gold (Au) [Fm3̄m]; PW91; density of states within about 0.4 eV of the Fermi energy 0.313 states/eV per atom
MoWS₂Se₂ [Cm]; PBE+D3(BJ); mean atomic volume 18 Å³/atom
antimony trisulfide (Sb₂S₃) [Pnma], two-dimensional crystal, 1L; PET-OMAD-S+D3(BJ) (machine-learned potential); formation energy from the elements -0.2 eV per atom
HgCd₂MgTe₄ [Cm]; DFT-PBEsol (remark: doubtful); direction-averaged optical dielectric constant 9.316; orientationally averaged refractive index in the long-wavelength limit 3.052
InScSi₂O₇ [C2], Pb-on-In substitution (PbIn), substitution level 1/4; DFT-PBE; net spin magnetisation per cell 1 μB; largest single-site spin moment (m_max) 0.259 μB
HfSiO4 [Cmmm], (010) surface, 13.0 Å film; SCAN; calculated E_g (direct) 1.952 eV
Rb₂GeSe₃ [C2/m], I-on-Se substitution (ISe) (site 1 of 3), x_I = 5.56%; DFT-PBEsol; calculated gap between the highest occupied and lowest unoccupied levels 0.205 eV
epsilon-indium monoselenide, two-dimensional crystal, number of layers: 2; optB88-vdW; ionization energy 5.9 eV
Pt2GeSi [Pmma]; PET-OMAD-S (machine-learned potential); lowest zone-center optical phonon frequency (negative if imaginary) 25.19 cm-1
(112̄0)-oriented AlGaSb₂ surface [R3m], 8.6 Å thick film; DFT (LDA); calculated E_gap 0.6 eV
GeBiSbTe4 [R3m], neutral Te vacancy (next to 3 Ge and 3 Sb), 28-atom cell; r2SCAN+rVV10; average outward relaxation of the first-neighbor shell around the defect -0.066 Å; largest displacement magnitude among host-lattice atoms 0.244 Å
InGa4As5 [Imm2]; SCAN (remark: doubtful: it includes the strain energy of another functional's geometry); formation energy from the elements -0.4 eV per atom
phenacite-type germanium nitride, neutral Ge vacancy (VGe), 42-atom host supercell; DFT-PBE; net spin magnetisation per cell 4 μB
Zn₈S₇Te [P3m1]; DFT-PBEsol; lattice parameter a 3.850 Å; length of lattice vector c 25.22 Å
PtSnSe₄ [P3̄m1], Al-on-Sn substitution (AlSn), substitution level 1/4; DFT-PBE; density of states within about 0.4 eV of the Fermi energy 0.198 states/eV per atom
Ti₆CN₅ [P2/m]; TPSS; density of states within about 0.4 eV of the Fermi energy 0.390 states/eV per atom
platinum diselenide (PtSe₂), two-dimensional crystal; GFN1-xTB (tight binding); ω_max(Γ) of the simulation cell 218.4 cm-1
W₂S₃Se [P3m1], Sb-on-Se substitution (SbSe) (site 1 of 2), substitution level 1/6; PBE+D3(BJ) (remark: doubtful: the moment doesn't fit the electron count, so bands are partly filled on this k-mesh); net spin magnetisation per cell 0.757 μB; largest single-site spin moment (m_max) 0.094 μB
Pt [Fm-3m]; MACE-MPA-0 (machine-learned potential); arithmetic mean of the Voigt and Reuss shear moduli 49.09 GPa; VRH-averaged elastic modulus E 138.2 GPa; elastic constant C11 292.8 GPa; elastic constant C12 228.8 GPa; elastic constant C44 65.46 GPa; Poisson's ratio (Voigt–Reuss–Hill average) 0.408; vs experiment: shear modulus 61 GPa (fcc, commercial purity), Young's modulus 171 GPa (298 K, commercially pure), C11 348.7 GPa (single crystal, 300 K, inelastic X-ray scattering), C12 251 GPa (cubic, single crystal, 298 K), C44 73.4 GPa (single crystal, 300 K, inelastic X-ray scattering), Poisson's ratio 0.377 (cast)
(110)-oriented Sc₂YN₃ surface [I4/mmm], 4.6 Å thick film; DFT-HSE06; electron affinity χ 2.0 eV
Te, (0001) film, about 12 Å thick, with Se for the outermost Te; PW91 (remark: doubtful); vacuum work function 5.9 eV
(101)-oriented CuAu-type BiNa surface, 11.3 Å thick film; r2SCAN+rVV10 (remark: doubtful: it includes the strain energy of another functional's geometry); surface energy per unit area 0.4 J/m^2
chalcopyrite silver gallium selenide, Sb-on-Se substitution (SbSe), x_Sb = 25%; DFT-PBEsol; calculated width of the largest electronic gap close to E_F 0.228 eV; vs experiment: undoped AgGaSe2 (I-42d): band gap 1.83 eV
zinc silicon nitride (ZnSiN₂) [R3m], (112̄0) surface plane, 9.3 Å thick film; SevenNet-0 (machine-learned potential); surface energy per unit area 0.9 J/m^2
(110)-oriented AlGaRu₂ surface [P4/mmm], 4.2 Å thick film; DFT-PBE; vacuum work function 4.4 eV
(101)-oriented Ru₃Ta₂Ti surface [P4/mmm], 11.6 Å thick film; DFT-PBEsol; density of states within about 0.2 eV of the Fermi energy 0.795 states/eV per atom
indium arsenide (InAs), slab cut parallel to the (110) plane, roughly 9 Å in thickness, outermost As sites occupied by P; HSE03; electron affinity χ 4.0 eV
4H-silver, neutral lattice vacancy (VAg) (site 1 of 2), 36-atom host supercell; DFT-PBEsol; average outward relaxation of the first-neighbor shell around the defect -0.026 Å; largest displacement magnitude among host-lattice atoms 0.034 Å
Cs2ClI [R-3m], neutral Cl interstitial, 28-atom cell, from the pure elements; DFT-PBE (remark: doubtful: it includes the strain energy of another functional's geometry); E_form 0.8 eV
(001)-oriented orthorhombic barium chloride surface [Pnma], 9.4 Å thick film; DFT-PBEsol; surface energy per unit area 0.3 J/m^2
hexagonal lithium zinc antimonide; DFT-PBE; calculated E_g (direct) 0.403 eV
sodium lanthanum oxide (NaLaO₂) [I4₁/amd], (110) surface plane, 6.8 Å thick film; PBE+rVV10L; electron affinity χ 1.9 eV